When Ni₂GeSi (Pmm2) (uniaxial strain ε = +1.6% along [100]) is calculated with DFT-PBE, the atomic volume is 12.6 Å3/atom.
When LuBa₂Cu₃O₆ (P4/mmm) (uniaxial strain ε = +1.6% along [001]) is calculated with PW91 (remark: doubtful), the DOS within ~0.4 eV of EF is 0.270 states/eV per atom.
When TiW₄ (C2/m) (uniaxial strain ε = -2.25% along [010]) is calculated with DFT-PBE, the distance from Ti to its farthest first-shell neighbor is 2.799 Å and the mean transverse normal strain is 0.750 %.
When Na₂LiTe₃ (Cmcm) is calculated with DFT-r2SCAN, the DOS within ~0.4 eV of EF is 0.331 states/eV per atom.
We ran DFT-PBEsol on HfZrCN (P3m1) and found that its bulk elastic modulus is 252 GPa.
Measurements on TiO2 (P21/c) find a volume of 8.68 Å³/atom (diffraction). We ran SevenNet-0 (machine-learned potential) on baddeleyite-type TiO2 (P21/c) and found that its atomic volume is 9.9 Å3/atom.
We ran DFT-PBE on GeY₂S₄ (I-4m2) and found that its electron band mass is 0.42 m_e.
We ran PET-MAD-S 1.6 (machine-learned potential) on AlSbP2Cl2 (P2/m) and found that its ΔEf is -0.37 eV atom⁻¹.